Simulation summary

With BEEF-vdW, we obtain for YbCl2 in Pbca a unit-cell edge length a of 6.840 Å, a cell length b of 13.432 Å and a c of 7.054 Å. Measurements on YbCl2 (Pbca) find a = 6.7, b = 13.18, c = 6.96 Å (diffraction, on the paper's own axes). With rev-vdW-DF2, we obtain for In6S7 in P21/m a unit-cell edge length a of 9.160 Å, a cell length b of 3.914 Å, a c of 17.244 Å and a unit-cell angle β of 101.76 °. In the lab, it shows a = 9.09, b = 3.887 Å (crystal structure determination, on the paper's own axes). With PBEsol, we obtain for beryllium aluminium oxide (BeAl2O4) in Pnma, No. 62 a unit-cell edge length a of 9.422 Å, a cell length b of 5.486 Å and a c of 4.433 Å. When BeAl2O4 (Pnma) is measured, a = 9.396, b = 5.471, c = 4.424 Å (298 K, diffraction, on the paper's own axes). With AM05, we obtain for chalcopyrite silver thioaluminate a unit-cell edge length a of 5.641 Å and a c of 10.486 Å. Measurements on it find a = 5.707, c = 10.28 Å (chalcopyrite, 298 K). With BEEF-vdW, we obtain for ZrB12 in Fm-3m a unit-cell edge length a of 7.402 Å. Experimentally, it has a = 7.408 Å. With revPBE+D3, we obtain for calcite-type iron(III) borate (remark: D3 may have made this false) a unit-cell edge length a of 4.674 Å and a c of 14.589 Å. In the lab, it shows a = 4.626, c = 14.493 Å (rhombohedral calcite structure, single crystal). Calculations on diopside (calcium magnesium disilicate) in C2/c, No. 15 with PBE yield a unit-cell edge length a of 9.888 Å, a cell length b of 9.025 Å, a c of 5.329 Å and a unit-cell angle β of 106.43 °. Measurements on it find a = 9.752, b = 8.926, c = 5.248 Å (powder XRD, on the paper's own axes). Calculations on CrB-type PrNi with HSE06+D3 yield a unit-cell edge length a of 3.700 Å, a cell length b of 10.256 Å and a c of 4.382 Å. As measured, it has a = 3.831, b = 10.543, c = 4.369 Å (diffraction, on the paper's own axes). With PBE+D3, we obtain for YGG (YGG) a unit-cell edge length a of 12.335 Å. Experiment gives Y3Ga5O12 (Ia-3d) a = 12.273 Å. With PBEsol, we obtain for defect chalcopyrite CdIn2Te4 in I-4 a unit-cell edge length a of 6.234 Å and a c of 12.420 Å. When CdIn2Te4 (I-4) is measured, a = 6.205, c = 12.4 Å (thiogallate). Calculations on TlAgSe2 in P-31m, No. 162 with r2SCAN0 (remark: it relaxed far from the starting structure) yield a unit-cell edge length a of 12.017 Å and a c of 6.367 Å. Experimentally, it has a = 9.7, c = 8.25 Å (diffraction). With PBE0, we obtain for trilithium nitride (Li3N) in P6/mmm, No. 191 a unit-cell edge length a of 3.596 Å and a c of 3.840 Å. When it is measured, a = 3.658, c = 3.873 Å (time-of-flight powder neutron diffraction). Calculations on rock-salt strontium monotelluride in Fm-3m, No. 225 with r2SCAN0 yield a unit-cell edge length a of 6.695 Å. Measurements on it find a = 6.659 Å (rock-salt (B1)). With vdW-DF-cx, we obtain for Ba3InS4Cl in I4/mcm, No. 140 a unit-cell edge length a of 8.266 Å and a c of 14.356 Å. As measured, Ba3InS4Cl (I4/mcm) has a = 8.361, c = 14.381 Å (296 K, diffraction). Calculations on Aurivillius-phase strontium bismuth niobium oxide in Cmc21, No. 36 with rev-vdW-DF2 yield a unit-cell edge length a of 24.940 Å, a cell length b of 5.571 Å and a c of 5.577 Å. Measurements on it find a = 25, b = 5.506, c = 5.506 Å (diffraction, on the paper's own axes). With optB88-vdW, we obtain for MAX-phase chromium aluminium carbide a unit-cell edge length a of 2.850 Å and a c of 12.670 Å. In experiments on it, a = 2.86, c = 12.8 Å. Calculations on trippkeite copper(II) metaarsenite with HSE06 yield a unit-cell edge length a of 8.883 Å and a c of 5.562 Å. Measurements on CuAs2O4 (P42/mbc) find a = 8.59, c = 5.57 Å (trippkeite, single crystal, X-ray diffraction). With r2SCAN, we obtain for Na3VB6O13 in P212121, No. 19 a unit-cell edge length a of 7.649 Å, a cell length b of 10.173 Å and a c of 12.445 Å. Experimentally, it has a = 7.736, b = 10.188, c = 12.57 Å (273 K, diffraction, on the paper's own axes). With vdW-DF2, we obtain for rutile germanium(IV) oxide in P42/mnm, No. 136 a unit-cell edge length a of 4.568 Å and a c of 2.966 Å. Experiment gives it a = 4.396 Å (298 K, X-ray powder diffraction). With revPBE, we obtain for monoclinic sodium nickel dioxide a unit-cell edge length a of 5.569 Å, a cell length b of 2.873 Å, a c of 5.706 Å and a unit-cell angle β of 111.67 °. Experiment gives it a = 5.319, b = 2.845, c = 5.583 Å (Rietveld refinement of powder X-ray and neutron diffraction, on the paper's own axes). With AM05, we obtain for La4Ni3O10 in Cmce a unit-cell edge length a of 5.362 Å, a cell length b of 27.370 Å and a c of 5.436 Å. In experiments on La4Ni3O10 (Cmce), a = 5.413, b = 27.96, c = 5.462 Å (diffraction, on the paper's own axes). Calculations on tetragonal Mn2Sb in P4/nmm with rVV10 yield a unit-cell edge length a of 3.953 Å and a c of 6.369 Å. When it is measured, a = 4.088 Å (tetragonal). With rVV10, we obtain for bismuth copper selenium oxide (BiCuOSe) in P4/nmm, No. 129 a unit-cell edge length a of 3.982 Å and a c of 9.209 Å. As measured, it has a = 3.919, c = 8.907 Å (tetragonal ZrCuSiAs type, 300 K, powder XRD). With PBE+D3, we obtain for alpha-BaZn2As2 in Pnma, No. 62 a unit-cell edge length a of 9.906 Å, a cell length b of 4.215 Å and a c of 10.840 Å. In experiments on BaZn2As2 (Pnma), a = 10.01, b = 4.246, c = 10.91 Å (diffraction, on the paper's own axes). Calculations on L12 CoPt3 with RPBE yield a unit-cell edge length a of 3.912 Å. Experiment gives it a = 3.83 Å (cP4). With PBE+D3, we obtain for NaCrSi2O6 in C2/c, No. 15 a unit-cell edge length a of 9.631 Å, a cell length b of 8.712 Å, a c of 5.280 Å and a unit-cell angle β of 107.36 °. In the lab, NaCrSi2O6 (C2/c) shows a = 9.579, b = 8.722, c = 5.267 Å (single crystal, 297 K, single-crystal X-ray diffraction, on the paper's own axes). Calculations on potassium orthotungstate (K2WO4) in C2/m, No. 12 with PBE+D3 yield a unit-cell edge length a of 12.392 Å, a cell length b of 6.119 Å, a c of 7.554 Å and a unit-cell angle β of 115.75 °. Experiment gives K2WO4 (C2/m) a = 12.39, b = 6.105, c = 7.56 Å (crystal structure determination, on the paper's own axes). Calculations on RbCu2VS4 in Ama2, No. 40 with r2SCAN+D3 yield a unit-cell edge length a of 7.292 Å, a cell length b of 18.051 Å and a c of 5.359 Å. Experiment gives it a = 7.382, b = 18.187, c = 5.413 Å (293 K, diffraction, on the paper's own axes). With rVV10, we obtain for Mn3Sn in P63/mmc, No. 194 a unit-cell edge length a of 5.462 Å and a c of 4.354 Å. Experiment gives Mn3Sn (P63/mmc) a = 5.676, c = 4.531 Å (Powder XRD of crushed crystals). With HSEsol, we obtain for K2NiF4-type SRO214 a unit-cell edge length a of 3.839 Å and a c of 12.578 Å. When Sr2RuO4 (I4/mmm) is measured, a = 3.87, c = 12.74 Å (K2NiF4 type). With PBEsol, we obtain for pyrite-type manganese ditelluride a unit-cell edge length a of 6.367 Å. When it is measured, a = 6.953 Å (C2). Calculations on CrB-type niobium monoboride in Cmcm, No. 63 with r2SCAN+D3 yield a unit-cell edge length a of 3.284 Å, a cell length b of 8.707 Å and a c of 3.154 Å. Experiment gives NbB (Cmcm) a = 3.296, b = 8.722, c = 3.165 Å (polycrystal, 295 K, powder X-ray diffraction, on the paper's own axes).